Computed values

crystal & space group & system & method & average atomic volume from MBD-corrected PBE [Å3/atom] & lattice energy E_latt at the PBE+MBD level [kJ/mol] & observed \\
\hline
AsF5 & P6_3/mmc & scheme: MBD, parts: molecules & PBE+MBD & 16.14 & 29.3 & volume = 15.42 Å³/atom (diffraction) \\
CNCl & Pmmn & scheme: MBD, parts: molecules & PBE+MBD & 22.02 & 37.7 & volume = 21.63 Å³/atom (diffraction) \\